DFT results

trigonal ordered Na$_{0.5}$Li$_{0.5}$BeSb (space group P$\bar{3}$m1, no. 164) by PET-OMAD-S (machine-learned potential) → atomic volume 19.4 Å³ per atom
rhombohedral ordered Cd$_{0.5}$Zn$_{1.5}$SnO$_4$ (space group R$\bar{3}$m, no. 166) by PET-OMAD-S (machine-learned potential) → c$_{44}$ 40.43 GPa, Poisson's ratio (Hill) 0.372, polycrystalline P-wave velocity 5.622 km/s, transverse sound velocity v$_t$ of the polycrystalline aggregate 2.536 km/s, Debye temperature from elastic constants 370.9 K
tetragonal Sc$_2$AgLiS$_4$ (space group I$\bar{4}$, no. 82) by AM05 → effective mass of electrons 1.03 m_e
trigonal ZnAuLaAs$_2$ (space group P3m1, no. 156) by r2SCAN meta-GGA → D(E) averaged from about 0.2 eV below to about 0.2 eV above E$_F$ 0.045 states/eV per atom
ScIn3Se6 (space group R3) by DFT (PBEsol) → harmonic average of the effective mass of holes over crystal directions 0.704 m_e, shear modulus (VRH average) 19.68 GPa, modulus of elasticity (Hill average) 53.74 GPa, c$_{11}$ 101.0 GPa, c$_{12}$ 58.89 GPa
orthorhombic ordered FrNaTe$_{0.5}$Se$_{0.5}$ (space group Imma, no. 74) by PET-MAD-S 1.6 (machine-learned potential) → transverse sound velocity v$_t$ of the polycrystalline aggregate 1.092 km/s, Debye temperature from elastic constants 108.2 K
orthorhombic Al$_2$InN$_3$ (space group Imm2, no. 44), (001) biaxial strain, ε = +3.6% by HSE06 hybrid DFT → calculated E$_g$ 2.95 eV
tetragonal ZrLu$_2$Mg$_2$ (space group I4/mmm, no. 139) by PET-OMAD-S (machine-learned potential) → ΔH$_f$ 0.00 eV/atom
LaCoNiAs2 (space group I-4m2), -2% uniaxial strain along [001] by DFT (PBEsol) → magnetic moment 0.11 μB per atom
monoclinic TlKRb$_2$Cl$_4$ (space group P2/m, no. 10) by N12 → atomic volume 34.2 Å³ per atom
monoclinic Hg$_4$ZnMgSe$_4$Te$_2$ (space group Cm, no. 8), at 4 gigapascals by PBEsol+D3 → calculated E$_g$ 0.00 eV
cubic InV$_3$ (space group Pm$\bar{3}$n, no. 223) by PBEsol+DMFT → largest screened d-shell local moment in the paramagnetic phase 0.583 Bohr magnetons, max. instantaneous d moment 2.007 Bohr magnetons, effective mass enhancement 1.551
SrTaP2O8 (space group C2/m) by HSE06 hybrid DFT → D(E) averaged from about 0.4 eV below to about 0.4 eV above E$_F$ 0.169 states/eV per atom
cubic H$_4$NF (space group P$\bar{4}$3m, no. 215) by DFT (PBEsol) (remark: without LO-TO splitting) → highest-frequency Γ mode without LO–TO splitting 2998 1/cm; vs expt.: H4NF (P63mc): highest zone-centre phonon = 2876 cm⁻¹ (powder, Raman spectroscopy)
cubic ZnAu$_2$Ti (space group Fm$\bar{3}$m, no. 225) by revTPSS → D(E) averaged from about 0.2 eV below to about 0.2 eV above E$_F$ 0.526 states/eV per atom, Fermi-surface average of v$_F$ 4.911 10⁵ m/s
beta-cristobalite silica (space group I$\bar{4}$2d, no. 122), (100) biaxial strain, ε = +3% by Tersoff (force field) → ΔE vs. the undeformed cell 12.84 meV atom⁻¹, mean in-plane stress (negative in compression) 4.263 GPa